* Ti3W5 intermetallic [C2/m, no. 12]: HSE06 mean density of states in a window of roughly ±0.4 eV centred on E_F 0.707 states/eV per atom
* Ba6Pt2Au intermetallic [P-31m, no. 162], neutral Au on the Pt site, calculated in a cell of 27 atoms: PBEsol mean density of states in a window of roughly ±0.4 eV centred on E_F 0.690 states/eV per atom
* calcium iridium oxide CaIr2O6 [P-31m, no. 162], (10-11) face, 9.9 Å thick: MVS net magnetization 0.30 μB/atom
* AuIn2 intermetallic [Fm-3m, no. 225], Ge incorporated on the In sublattice, 1 out of 16: r2SCAN+SOC mean density of states in a window of roughly ±0.4 eV centred on E_F 0.313 states/eV per atom
* MgZr2Al intermetallic [P4/mmm, no. 123]: r2SCAN+rVV10 mean density of states in a window of roughly ±0.4 eV centred on E_F 0.716 states/eV per atom
* Mn3Ga4 [R-3m]: PBEsol+DMFT max. long-lived d moment (PM state) 2.695 μB, largest instantaneous d-shell magnetic moment 3.055 μB
* aluminum iron silicide AlFe9Si6 [P1, no. 1], dopant pair: middle: r2SCAN (remark: doubtful: the reference from which the result counts may be unsound) energy of the pair relative to the two isolated defects 0.861 eV
* sodium bismuth titanium oxide NaBiTi2O6 [P4mm, no. 99], neutral Ti vacancy defect, calculated in a cell of 40 atoms: HSE06 calculated width of the largest electronic gap close to E_F 3.920 eV, calculated E_LUMO − E_HOMO 3.920 eV [observed: undoped NaBiTi2O6 (alloy, R3c): band gap 3.26 eV (diffuse reflectance)]
* CaP2N4 [Cc, no. 9], neutral N vacancy defect (site 2 of 4), calculated in a cell of 28 atoms: DD-RSH-CAM (remark: doubtful) calculated width of the largest electronic gap close to E_F 2.399 eV
* (1 0 0)-oriented LaIr2GeP surface [P4/nmm, no. 129], 4.1 Å thick: PBEsol γ_surf 1.36 J/m2
* Al7PAs6 [R3m, no. 160], neutral As vacancy defect (site 6 of 6), calculated in a cell of 42 atoms: HSE03 calculated E_LUMO − E_HOMO 0.000 eV, cell spin magnetic moment 1 μB, largest local spin magnetic moment μ_spin 0.072 μB
* Ti6CuGa2 [P-62m]: optB86b-vdW mean density of states in a window of roughly ±0.4 eV centred on E_F 1.208 states/eV per atom
* VPd12 intermetallic [Im-3, no. 204]: r2SCAN cell length a 7.338 Å
* Cs2PdS2 [Immm], (010) surface, 14.7 Å film: HSE12s ionization potential 4.39 eV
* CsKO [C2/m], (001) surface, 20.3 Å film: LDA ionization potential 2.03 eV
* In4GaP5 [I-4m2], (100) surface, 8.2 Å film: r2SCAN+D3(BJ) calculated band gap 1.50 eV [observed: bulk Ga0.2In0.8P (alloy, F-43m): band gap 1.54 eV (single crystal, 300 K, direct, absorption)]
* FeB [Cmcm]: PET-OMat-S (machine-learned potential) average volume per atom 8.0 Å³/atom [observed: FeB (Pnma): volume 8.23 Å³/atom (300 K, diffraction)]
* ZrMoSe3Te [P3m1, no. 156], Sb incorporated on the Se sublattice (site 2 of 3), 1 out of 12: LAK (remark: doubtful: it includes the strain energy of another functional's geometry) substitution energy E_sub 1.43 eV
* AgInGeSe4 [I-4], neutral In vacancy, 35-atom cell, from the pure elements: r2SCAN energy of formation 3.70 eV
* Rb2NbO3F [I4mm], (100) surface, 6.0 Å film: PBEsol γ_surf 0.67 J/m2
* BeCdO2 [I-42d], (110) surface, 9.8 Å film: r2SCAN+rVV10 (remark: doubtful: it includes the strain energy of another functional's geometry) γ_surf 1.28 J/m2
* Ta2CrCo3 intermetallic [R-3m, no. 166], Ni incorporated on the Co sublattice, 1 out of 12: r2SCAN substitution energy E_sub -0.05 eV
* In2AlBSb4 [Pmm2, no. 25], Sn incorporated on the In sublattice, 1 out of 8: r2SCAN cell length a 4.354 Å, unit-cell edge length b 8.621 Å, lattice parameter c 6.198 Å, mean dopant-site bond length (CN = 4) 2.823 Å, atomic volume change ΔΩ/Ω_0 0.365 %
* Fr2PoCl4Br2 [I4/mmm, no. 139]: r2SCAN cell length a 7.792 Å, lattice parameter c 10.74 Å